{"compound": "Co6Fe2Sc5Zr3", "space_group": "C2", "method": "r²SCAN", "V/N [Å^3/atom]": 16}
{"compound": "Y2Pt2Sn", "space_group": "P4/mbm", "method": "r²SCAN", "V/N [Å^3/atom]": 22}
{"compound": "ScHfZrTi5", "space_group": "Amm2", "method": "GGA-PBEsol", "V/N [Å^3/atom]": 19}
{"compound": "LaY2Ga2", "space_group": "Fmmm", "method": "GGA-PBEsol", "V/N [Å^3/atom]": 26}
{"compound": "lanthanum orthoniobate", "space_group": "Cmc2_1", "expt.": "LaNbO4 (C2/c): volume = 13.95 Å³/atom (diffraction)", "method": "HSE", "V/N [Å^3/atom]": 14}
{"compound": "Rb2K4AsBi", "space_group": "Amm2", "method": "GGA-PBEsol", "V/N [Å^3/atom]": 43}
{"compound": "MnZr3Sc3Sb2", "space_group": "P-62m", "method": "MACE-MPA-0 (machine-learned potential)", "V/N [Å^3/atom]": 22}
{"compound": "CdNa2SiS4", "space_group": "I-42m", "method": "LDA", "V/N [Å^3/atom]": 19}
{"compound": "ordered LiTe0.5S1.5", "space_group": "P2_1/c", "method": "GGA-PBEsol", "V/N [Å^3/atom]": 19}
{"compound": "Co2P2O7", "space_group": "P21/c", "expt.": "volume = 10.95 Å³/atom (diffraction)", "method": "r²SCAN", "remark": "not the ground state", "V/N [Å^3/atom]": 11}
{"compound": "KNaO", "space_group": "Cmmm", "method": "GGA-PBEsol", "V/N [Å^3/atom]": 21}
{"compound": "La5Nb2O12", "space_group": "C2/m", "method": "MACE-MPA-0 (machine-learned potential)", "V/N [Å^3/atom]": 16}
{"compound": "Ga3NPSb", "space_group": "Imm2", "method": "LDA", "V/N [Å^3/atom]": 19}
{"compound": "platinum(IV) selenide", "space_group": "R-3m", "expt.": "PtSe2 (P-3m1): volume = 20.18 Å³/atom (diffraction)", "method": "HSE06+D3", "V/N [Å^3/atom]": 23}
{"compound": "AgSc6Te2", "space_group": "P-62m", "expt.": "AgSc6Te2 (Pnma): volume = 23.34 Å³/atom (diffraction)", "method": "r²SCAN", "V/N [Å^3/atom]": 23}
{"compound": "PbSnOs2V2Li2", "space_group": "P-4m2", "method": "HSE", "V/N [Å^3/atom]": 15}
{"compound": "AlAgLa4", "space_group": "P4/mmm", "method": "r²SCAN", "V/N [Å^3/atom]": 30}
{"compound": "Ga4Fe6Si3Ge5", "space_group": "Amm2", "method": "SevenNet-0 (machine-learned potential)", "V/N [Å^3/atom]": 13}
{"compound": "SnCu2Pd2", "space_group": "C2/m", "method": "MACE-MPA-0 (machine-learned potential)", "V/N [Å^3/atom]": 15}
{"compound": "VHfO4", "space_group": "C2/m", "method": "GGA-PBEsol", "V/N [Å^3/atom]": 13}
{"compound": "Ni2Cu2Au5", "space_group": "Imm2", "method": "EAM (force field)", "V/N [Å^3/atom]": 15}
{"compound": "BaPdGe", "space_group": "P213", "method": "r2SCAN+SOC", "V/N [Å^3/atom]": 26}
{"compound": "lead tetroxide", "space_group": "P4_2/mbc", "expt.": "volume = 18.20 Å³/atom (293 K, diffraction)", "method": "GGA-PBEsol", "V/N [Å^3/atom]": 18}
{"compound": "Ta2Se", "space_group": "P4/nmm", "expt.": "volume = 18.67 Å³/atom (diffraction)", "method": "r2SCAN+D3(BJ)", "V/N [Å^3/atom]": 19}